Within HSE06+D3, Cu3 Nd1 S1 Se2 (Pnma, #62) (remark: 4f levels left out) is found to have a computed direct band gap of 1.64 eV.

B8 Cr3 Ni1 O24 Ru4 (R-3, #148) was studied in r²SCAN, where its heat of formation equals -2.1 eV atom⁻¹.

Ag3AsS3 (R3c) was studied in HSE06, where its computed direct band gap equals 2.44 eV. In experiments on it, the smallest direct gap is 2.17 eV (optical absorption).

KBi2 (P21/m) was studied in r²SCAN+rVV10, where its elastic shear modulus equals 8 GPa and its Young modulus equals 21 GPa.

La2 Te3 Th1 (Immm, #71) was studied in r²SCAN, where its heat of formation equals -1.6 eV atom⁻¹.

LaMoO4Cl (P21/c) was studied in r²SCAN, where its magnetic moment per atom equals 0.0 μ_B/atom.

The (100) surface of PbO (I41/a) was studied in r²SCAN, where its γ_surf equals 0.3 J m⁻².

A (015) slab of Bi1 Cu2 S4 Sb1 (P2₁/m, #11) was studied in r²SCAN+D4, where its γ_surf equals 0.5 J m⁻².

Within r²SCAN, Na1 S3 Th2 (P-3m1, #164) is found to have a heat of formation of -2.0 eV atom⁻¹.

O7 P2 Si1 (P6₃/m, #176) (non-spin-polarized) was studied in r²SCAN, where its heat of formation equals -2.5 eV atom⁻¹.

Within r²SCAN+rVV10, Cd1 Sc2 Te4 (Fd-3m, #227) is found to have a computed band-gap energy of 0.1 eV.

Ga3 O6 Sc1 (Cm, #8) was studied in derived from the study of a defect (r²SCAN, against HSE06's band edges), and from the study of self-trapping (r²SCAN, with the carrier's self-interaction removed), where its reaction energy for replacement of a hole by a proton equals -1.46 eV.